Simulation summary

[PBEsol] RuCoNiGe6 (C2): calculated electronic band gap = 0.00 eV
[LDA (VWN)] BN (P-6m2), +0.5% uniaxial strain along [11-20]: calculated electronic band gap = 4.14 eV; vs measured: unstrained BN (P-6m2): optical gap 6.04 eV (deep-UV cryogenic micro-photoluminescence of the exciton)